{"compound": "SbAt3", "space_group": "R-3", "system": "germanium incorporated on the antimony sublattice (Ge_Sb), 25% Ge", "method": "TASK", "calculated maximum gap around the Fermi energy [eV]": 2.115, "calculated gap between the highest occupied and lowest unoccupied levels [eV]": 0.000}
{"compound": "Mg4Sc4Sn4PN11", "space_group": "P1", "system": "far pair", "method": "HSE06", "calculated maximum gap around the Fermi energy [eV]": 2.657, "calculated gap between the highest occupied and lowest unoccupied levels [eV]": 2.657, "binding energy Eb of the defect pair (negative for attraction) [eV]": -0.757}
{"compound": "SnSi5N8", "space_group": "Pm", "method": "HSE06", "calculated maximum gap around the Fermi energy [eV]": 4.549, "calculated gap between the highest occupied and lowest unoccupied levels [eV]": 4.549}
{"compound": "Mg2HgZnS4", "space_group": "I-42m", "system": "antimony incorporated on the zinc sublattice (Sb_Zn), 1 in 5", "method": "HSEsol", "calculated maximum gap around the Fermi energy [eV]": 1.793, "largest on-site spin moment [μ_B]": 0.055}
{"compound": "MgCdSTe", "space_group": "Pmm2", "method": "PBEsol", "calculated maximum gap around the Fermi energy [eV]": 1.085, "calculated gap between the highest occupied and lowest unoccupied levels [eV]": 1.085}
{"compound": "wurtzite zinc(II) selenide", "space_group": "P63mc", "system": "iron incorporated on the zinc sublattice (Fe_Zn), 12.5% Fe", "method": "r2SCAN", "calculated maximum gap around the Fermi energy [eV]": 0.649, "calculated gap between the highest occupied and lowest unoccupied levels [eV]": 0.649, "experiment": "undoped ZnSe (wurtzite, P63mc): band gap = 2.8 eV (300 K, direct)"}
{"compound": "V2CdBr6", "system": "neutral bromine vacancy (Vac_Br) (next to 3 V) in a sheet, 27-atom cell", "method": "r2SCAN", "remark": "not the ground state", "calculated maximum gap around the Fermi energy [eV]": 1.491, "calculated gap between the highest occupied and lowest unoccupied levels [eV]": 1.491}
{"compound": "HfSe3 (hafnium triselenide)", "space_group": "P21/m", "system": "platinum incorporated on the selenium sublattice (Pt_Se) (site 1 of 3), 1 in 24", "method": "HSE06+D3(BJ)", "calculated maximum gap around the Fermi energy [eV]": 0.732, "calculated gap between the highest occupied and lowest unoccupied levels [eV]": 0.732, "experiment": "undoped HfSe3 (P21/m): band gap = 1.02 eV"}
{"compound": "SiSe2 (silicon diselenide)", "space_group": "P21/c", "system": "niobium incorporated on the silicon sublattice (Nb_Si) (site 2 of 2), 1 in 8", "method": "PBE0", "calculated maximum gap around the Fermi energy [eV]": 2.311, "calculated gap between the highest occupied and lowest unoccupied levels [eV]": 2.311, "total spin magnetic moment of the cell [μ_B]": 1, "largest on-site spin moment [μ_B]": 0.767, "experiment": "undoped SiSe2 (phase not stated): band gap = 2.4 eV"}
{"compound": "AgTl2I3", "space_group": "R-3", "system": "chlorine incorporated on the iodine sublattice (Cl_I) (1-fold site), 1 in 18", "method": "HSEsol", "calculated maximum gap around the Fermi energy [eV]": 2.951, "calculated gap between the highest occupied and lowest unoccupied levels [eV]": 2.951}
{"compound": "RbPO2H2", "space_group": "Pnma", "method": "r²SCAN+SOC", "calculated maximum gap around the Fermi energy [eV]": 5.778, "calculated gap between the highest occupied and lowest unoccupied levels [eV]": 5.778}
{"compound": "In2Ga2S3Se", "space_group": "R3m", "method": "HSE06+D3(BJ)", "calculated maximum gap around the Fermi energy [eV]": 1.684, "calculated gap between the highest occupied and lowest unoccupied levels [eV]": 1.684}
{"compound": "CaLa2ZrO6", "space_group": "R3", "system": "Hf substituting for La (site 2 of 2), 1 in 6", "method": "TASK", "calculated maximum gap around the Fermi energy [eV]": 4.197, "calculated gap between the highest occupied and lowest unoccupied levels [eV]": 1.081}
{"compound": "enargite (Cu3AsS4)", "system": "tellurium incorporated on the sulfur sublattice (Te_S) (site 2 of 3), 1 in 16", "method": "HSE06", "calculated maximum gap around the Fermi energy [eV]": 0.997, "experiment": "undoped Cu3AsS4 (Pmn21): band gap = 1.24 eV"}
{"compound": "Al8PAs3Sb4", "space_group": "R3m", "method": "WC", "calculated maximum gap around the Fermi energy [eV]": 0.407, "calculated gap between the highest occupied and lowest unoccupied levels [eV]": 0.407}
{"compound": "GaN (gallium(III) nitride)", "method": "DSH", "calculated maximum gap around the Fermi energy [eV]": 3.696, "calculated gap between the highest occupied and lowest unoccupied levels [eV]": 3.696, "experiment": "band gap = 3.4 eV (wurtzite, at Γ)"}
{"compound": "CeRu4P12", "space_group": "Im-3", "system": "neutral Ru vacancy, 34-atom cell", "method": "ωB97X", "remark": "doubtful", "calculated maximum gap around the Fermi energy [eV]": 2.922, "calculated gap between the highest occupied and lowest unoccupied levels [eV]": 2.922, "experiment": "undoped CeRu4P12 (filled skutterudite, Im-3): band gap = 0.09 eV (resistivity)"}
{"compound": "Ga4P3Sb", "space_group": "Amm2", "method": "DD-RSH-CAM+SOC", "calculated maximum gap around the Fermi energy [eV]": 0.698, "calculated gap between the highest occupied and lowest unoccupied levels [eV]": 0.698}
{"compound": "SnS2", "space_group": "Fd-3m", "method": "DD-PBE0", "calculated maximum gap around the Fermi energy [eV]": 2.246, "calculated gap between the highest occupied and lowest unoccupied levels [eV]": 2.246, "experiment": "SnS2 (CdI2 type, berndtite, P-3m1): band gap = 2.2 eV"}
{"compound": "CsLi2H3O3", "space_group": "P21/m", "system": "phosphorus incorporated on the oxygen sublattice (P_O) (site 2 of 3), 4.17% P", "method": "HSE06", "calculated maximum gap around the Fermi energy [eV]": 2.094, "calculated gap between the highest occupied and lowest unoccupied levels [eV]": 1.815, "total spin magnetic moment of the cell [μ_B]": 1, "largest on-site spin moment [μ_B]": 0.114}
{"compound": "In2Al4P3As3", "space_group": "P3m1", "system": "Ga substituting for In (next to 3 As and 1 P), 1 in 8", "method": "r²SCAN-L", "calculated maximum gap around the Fermi energy [eV]": 1.330, "calculated gap between the highest occupied and lowest unoccupied levels [eV]": 1.330}
{"compound": "Li3YAs2", "space_group": "C2/m", "system": "antimony incorporated on the arsenic sublattice (Sb_As), 1 in 8", "method": "HSE06", "calculated maximum gap around the Fermi energy [eV]": 0.541, "calculated gap between the highest occupied and lowest unoccupied levels [eV]": 0.541}
{"compound": "Ge3Si", "space_group": "Pmc21", "method": "HSE06", "calculated maximum gap around the Fermi energy [eV]": 0.741, "calculated gap between the highest occupied and lowest unoccupied levels [eV]": 0.741}
{"compound": "Cs2TaSI5", "space_group": "I4mm", "method": "HSE06", "calculated maximum gap around the Fermi energy [eV]": 1.853, "calculated gap between the highest occupied and lowest unoccupied levels [eV]": 1.853}